{"compound": "V3FeCP2", "space_group": "P-62m", "method": "DFT-PBE", "lattice constant a [Å]": 9.347, "lattice constant c [Å]": 3.168}
{"compound": "Ba3La3YO9", "space_group": "R3", "method": "DFT-PBEsol", "lattice constant a [Å]": 6.228, "lattice constant c [Å]": 26.66, "density [g/cm³]": 5.907, "mean distance to the nearest neighbour [Å]": 2.365}
{"compound": "Ag2HgGeSSe3", "space_group": "Cm", "method": "DFT-HSE06", "lattice constant a [Å]": 8.206, "lattice constant b [Å]": 8.308, "lattice constant c [Å]": 7.296, "density [g/cm³]": 6.091, "mean distance to the nearest neighbour [Å]": 2.416, "β of the conventional cell [°]": 123.8}
{"compound": "CuO", "space_group": "P42/mmc", "system": "+0.75% biaxial strain in the (110) plane", "observed": "unstrained CuO (C2/c): density = 6.5 g/cm³ (298 K)", "method": "DFT-r2SCAN", "lattice constant a [Å]": 2.890, "lattice constant c [Å]": 5.174, "density [g/cm³]": 6.116, "mean distance to the nearest neighbour [Å]": 1.939, "shortest distance from Cu to its first shell of neighbours [Å]": 1.939, "longest distance from Cu to its first shell of neighbours [Å]": 1.939}
{"compound": "KUO3", "space_group": "Pm-3m", "observed": "a = 4.29 Å (perovskite)", "method": "DFT-PBEsol", "lattice constant a [Å]": 4.285, "density [g/cm³]": 6.862, "mean distance to the nearest neighbour [Å]": 2.320}
{"compound": "PbBi2S4", "space_group": "R-3m", "observed": "PbBi2S4 (galenabismuthite, Pnma): density = 7.04 g/cm³ (298 K, specific gravity)", "method": "r2SCAN+rVV10", "lattice constant a [Å]": 4.064, "lattice constant c [Å]": 38.42, "density [g/cm³]": 6.830, "mean distance to the nearest neighbour [Å]": 2.823}
{"compound": "PbSn2ZnTe4", "space_group": "Pmm2", "system": "at p = 1.5 GPa", "method": "DFT-r2SCAN", "lattice constant a [Å]": 4.359, "lattice constant b [Å]": 6.269, "lattice constant c [Å]": 8.909, "density [g/cm³]": 6.960, "mean distance to the nearest neighbour [Å]": 2.970, "shortest distance from Te to its first shell of neighbours [Å]": 2.700}
{"compound": "Lu6PdIn2", "space_group": "P-62m", "method": "DFT-r2SCAN", "lattice constant a [Å]": 8.529, "lattice constant c [Å]": 3.711, "density [g/cm³]": 9.844, "mean distance to the nearest neighbour [Å]": 3.050}
{"compound": "UFe2P2", "space_group": "P4/nmm", "system": "+1% biaxial strain in the (001) plane", "method": "DFT-PBEsol", "lattice constant a [Å]": 3.900, "lattice constant c [Å]": 8.738, "density [g/cm³]": 10.29, "mean distance to the nearest neighbour [Å]": 2.349, "shortest distance from U to its first shell of neighbours [Å]": 2.913, "longest distance from U to its first shell of neighbours [Å]": 3.373}
{"compound": "Cu2ZnGeS2Te2", "space_group": "C2", "method": "DFT-HSE06", "lattice constant a [Å]": 12.62, "lattice constant b [Å]": 5.671, "lattice constant c [Å]": 5.666, "density [g/cm³]": 5.310, "mean distance to the nearest neighbour [Å]": 2.379, "β of the conventional cell [°]": 115.6}
{"compound": "Sr2Cu2O5", "space_group": "Pbam", "system": "uniaxial strain ε = -2.4% along [100]", "observed": "Sr2Cu2O5 (Pbam): a = 5.424, b = 10.837, c = 3.731 Å (powder X-ray diffraction, on the paper's own axes)", "method": "DFT-r2SCAN", "lattice constant a [Å]": 5.347, "lattice constant b [Å]": 10.96, "lattice constant c [Å]": 3.728, "density [g/cm³]": 5.814, "mean distance to the nearest neighbour [Å]": 2.022, "shortest distance from Cu to its first shell of neighbours [Å]": 1.830}
{"compound": "Sr3MgFe2O9", "space_group": "P-3m1", "system": "(0001)-plane biaxial strain: -4.5%", "method": "DFT-r2SCAN", "lattice constant a [Å]": 5.173, "lattice constant c [Å]": 6.863, "density [g/cm³]": 5.667, "mean distance to the nearest neighbour [Å]": 1.973, "shortest distance from Fe to its first shell of neighbours [Å]": 1.771, "longest distance from Fe to its first shell of neighbours [Å]": 1.897}